* BaSrO2 (space group P4/mmm, no. 123): hybrid DFT (HSE06) computed VBM–CBM gap 3.57 eV
* Rb4IrO4 (space group C2/m, no. 12), at the lattice parameters of Cs4IrO4: DFT (r2SCAN) lowest q = 0 optical phonon frequency ν_opt (minus sign if imaginary) 56.74 cm^-1
* LaLuFe2O6 (space group R32, no. 155): DFT-LDA density of states N(E) averaged over approximately EF ± 0.4 eV 0.653 states/eV per atom, spin polarization near EF -58.16 %, largest on-site spin moment 2.739 μB
* CO2 (space group R-3c, no. 167): rVV10 cell volume per atom 14.0 A^3/atom; vs measured: CO2 (Pa-3): volume = 14.82 Å³/atom (150 K, diffraction)
* CoPt7 (space group I4/mmm, no. 139): MACE-MPA-0 (machine-learned potential) cell volume per atom 15.2 A^3/atom
* IrRh3 (space group Cmmm, no. 65): vdW-DF3-opt2 computed VBM–CBM gap 0.00 eV
* MgCd3Te4 (space group Pmm2, no. 25), under +2.4% shear between [001] and [010]: DFT (r2SCAN) (remark: without LO-TO splitting) maximum zone-center phonon frequency (no LO-TO splitting) 252 cm^-1
* In2TeS (space group Pmn2_1, no. 31), +2% uniaxial deformation along [001]: DFT (r2SCAN) unit cell dimension a 4.219 Å, lattice parameter b 5.026 Å, unit-cell edge length c 11.27 Å, density ρ 5.410 g/cm^3, average nearest-neighbor distance ⟨dNN⟩ 2.640 Å, shortest S–neighbor distance in the first coordination shell 2.549 Å
* LaIBr2 (space group Cmc21): DFT-LDA (remark: doubtful: it includes the strain energy of another functional's geometry) enthalpy of mixing ΔH_mix from the Cmcm end members LaI3 and LaBr3 9.000 meV atom⁻¹
* Cs3AsS3 (space group R3m, no. 160): DFT (r2SCAN) (remark: without LO-TO splitting) maximum zone-center phonon frequency (no LO-TO splitting) 364 cm^-1
* chalcopyrite ZnGeAs2 (space group I-42d, no. 122), ε_biax = +3.6% in the (110) plane, all other strains zero: DFT (r2SCAN) (remark: without LO-TO splitting) maximum zone-center phonon frequency (no LO-TO splitting) 254 cm^-1; vs measured: unstrained ZnGeAs2 (I-42d): highest zone-centre phonon = 276 cm⁻¹ (room-temperature micro-Raman)
* Al5P2As2Sb (space group R3m, no. 160), P = 3 GPa: DFT-LDA (remark: doubtful: the gap is so narrow that the bands may be crossed or inverted) computed VBM–CBM gap 0.04 eV